Crystal; Space group; System; Functional; Remark; Result; experiment
PbGe5C2; Pmm2; -; GGA-PBEsol; -; "polycrystalline transverse sound velocity 2.950 km s⁻¹; Debye temperature from elastic constants 366.9 K"; -
La2Fe2O3S2; I4/mmm, No. 139; -; r²SCAN; -; ΔHf -2.34 eV per atom; -
CsRb2KAu2Bi2; Pm, No. 6; -; AM05; doubtful: it includes the strain energy of another functional's geometry; ΔE_mix vs. Pm CsK3Au2Bi2 and Pm CsRb3Au2Bi2 0.522 meV atom⁻¹; -
Li2RbPSe4; I-42m, No. 121; -; r²SCAN; -; electron band mass 0.59 m_0; -
B19 WIr; -; -; r²SCAN; -; "lattice constant a 4.457 angstrom; cell length b 2.766 angstrom; unit-cell edge length c 4.826 angstrom; crystal density 20.99 g cm⁻³; mean nearest-neighbour (NN) spacing 2.721 angstrom; minimum first-shell distance around Ir 2.721 angstrom"; a = 4.452, b = 2.76, c = 4.811 Å (on the paper's own axes)
MgCd2HgO4; Cmmm, No. 65; -; LDA; doubtful: it includes the strain energy of another functional's geometry; ΔE_mix vs. Cmmm MgCd3O4 and Cmmm MgHg3O4 -6.140 meV atom⁻¹; -
CaPtP; P63/mmc, No. 194; -; r²SCAN; -; incompressibility 101 GPa; -
Mg2Cd3Te5; I-4m2, No. 119; uniaxial [100] strain of +2.4%; GGA-PBEsol; -; atomic volume 34.1 Å3/atom; -